HgAg2GeTe4 in I-42m by PBEsol -> volume per atom 31 Å^3/atom
Cu2MoTi3 in P-3m1 by PET-OMat-S (machine-learned potential) -> volume per atom 15 Å^3/atom
Au2Al3 in P-3m1 by PBEsol -> volume per atom 18 Å^3/atom
Ga6NP2As3 in P3m1 by r2SCAN+SOC -> volume per atom 20 Å^3/atom
Mn5Co in P-62m by PBEsol -> volume per atom 10 Å^3/atom
CoNiCuAl3 in Amm2 by SG4 -> volume per atom 12 Å^3/atom
WYN3 in R3c, -3% uniaxial strain along [11-20] by rev-vdW-DF2 -> volume per atom 12 Å^3/atom
AgLiMg2 in Fm-3m by BLYP -> volume per atom 19 Å^3/atom
PbZnF6 in R-3, +1% uniaxial strain along [1-100] by HSE06 -> volume per atom 15 Å^3/atom [measured: unstrained PbZnF6 (R-3): volume 13.86 Å³/atom (diffraction)]
PtSn2S3Se3 in Cm by LDA (remark: doubtful: it relaxed to a cell whose proportions differ from the given one's by over 8%) -> volume per atom 22 Å^3/atom
SnSi6C2Ge5 in R3m by GFN1-xTB (tight binding) -> volume per atom 20 Å^3/atom
rhombohedral perovskite CuLaO3, -1.2% uniaxial strain along [0001] by r2SCAN+SOC -> volume per atom 11 Å^3/atom [measured: unstrained CuLaO3 (R-3c): volume 11.54 Å³/atom (diffraction)]
Zn5S4Se in R3m by PET-OMat-S (machine-learned potential) -> volume per atom 21 Å^3/atom
TaKN2 in I-42d by MS-B86bl -> volume per atom 19 Å^3/atom
AlGaInP2As in Cm by LDA -> volume per atom 22 Å^3/atom
Ca2SeS in R-3m by MS1 -> volume per atom 25 Å^3/atom